According to PBEsol, Al2GaScN4 (P4mm, No. 99) has a θ_D from the mean sound velocity of 916.2 K. Measurements on unstrained Li (Im-3m) find a plasma energy of 6.4 eV (by fitting optical data). According to r2SCAN, 9R Li (R-3m) (+1.12% shear strain between [11-20] and [0001]) has an electronic DOS in a window of about ±0.2 eV centered on the Fermi energy of 0.458 states/eV per atom, a Fermi velocity averaged over the Fermi surface of 8.509 10⁵ m/s, an isotropically averaged Drude plasma energy of 6.782 eV, a direction-averaged resistivity scaling figure of merit (ρ_0λ) of 9.783 10⁻¹⁶ Ω m², an energy relative to the unstrained structure of 0.043 meV per atom and a shearing stress (τ) of 0.057 GPa. At the PBEsol level, D022 NbPd3 (I4/mmm) shows a bulk resistivity at room temperature of 12.6 μΩ-cm. According to PBEsol, ScAgO2 (P6_3/mmc, No. 194) has a crystallographic density D_x of 5.667 g cm⁻³, an avg. NN distance r_NN of 2.068 angstrom, a length of lattice vector a of 3.189 angstrom, a unit-cell edge length c of 12.30 angstrom and a mean distance between the scandium site and the 6 closest atoms of 2.104 angstrom. According to PBEsol+D3, GeSSe (P3m1) has a B_0 of 41 GPa. At the LDA level, MgCd3Ag4 (Im-3m) shows a calculated band-gap energy of 0.00 eV. At the r²SCAN+rVV10 level, Mg2LiP2 (I4/mmm, No. 139) shows an electronic DOS in a window of about ±0.2 eV centered on the Fermi energy of 0.388 states/eV per atom. According to PBEsol, B2AlN3 (I-4m2, No. 119) has a shear modulus (VRH average) of 222.0 GPa, a Hill Young's modulus E_H of 535.0 GPa, an elastic stiffness constant C11 of 671.6 GPa, an elastic stiffness constant C12 of 40.21 GPa and an elastic stiffness constant C13 of 173.4 GPa. According to LDA, antifluorite Li2Te (Fm-3m) (+2.4% uniaxial strain along [111]) has a m_e* of 0.35 m_e. When NbAs (I41md) is measured, the highest zone-centre phonon is 268 cm⁻¹ (at room temperature, by Raman spectroscopy, on a single crystal). According to PET-OMAD-S (machine-learned potential), NbAs (I4_1md, No. 109) (remark: without LO-TO splitting) has an ω_max(Γ) of 272 cm-1. According to r²SCAN+rVV10, AlScN2 (R-3m, No. 166) has a calculated band-gap energy of 1.16 eV. At the r2SCAN level, Mo2TaNb (Cmmm, No. 65) (remark: doubtful) shows a Fermi velocity averaged over the Fermi surface of 6.126 10⁵ m/s.